Computed values

1. Pd2MnIn (space group Fm-3m), (331) surface: DFT (r2SCAN) E$_{vac}$ − E$_{F}$ 4.2 eV
2. monoclinic Br4 Rb1 Tm1 (space group C2/c): r2SCAN+rVV10 formation energy per atom -2.1 eV atom⁻¹
3. monoclinic Ce2 Zn1 (space group C2/c): DFT (r2SCAN) cell volume per atom 24 Å³ per atom
4. orthorhombic GeF$_{2}$ (germanium(II) fluoride) (space group P2$_{1}$2$_{1}$2$_{1}$): r2SCAN+rVV10 cell volume per atom 15 Å³ per atom [lab value: volume 16.73 Å³/atom (diffraction)]
5. monoclinic V$_{3}$O$_{5}$ (trivanadium pentoxide) (space group P2/c): hybrid DFT (HSE06) max. atomic moment 1.53 Bohr magnetons, μ_0M_s 0.43 T, energy advantage of parallel spin alignment over the best alternative arrangement -3 meV per magnetic atom [lab value: ordered moment 0.67 μB (for V, 1.5 K, neutron powder diffraction)]
6. tetragonal Ga11 Hf4 Zn1 (space group P4mm): DFT (r2SCAN) cell volume per atom 17 Å³ per atom
7. rhombohedral ordered Sn$_{0.125}$Ge$_{0.875}$Te (space group R3m), potassium at an interstitial site: a hydrogen-like model (on r2SCAN+rVV10's band mass) (remark: a hydrogen-like estimate) position of the defect's donor level below E$_{CBM}$ 0.00 eV, distance of the deepest charge transition level from the closer band edge 0.00 eV
8. La3Lu2Ga3O12 (space group Ia-3d): an optimally tuned hybrid with spin-orbit coupling theoretical band gap 5.6 eV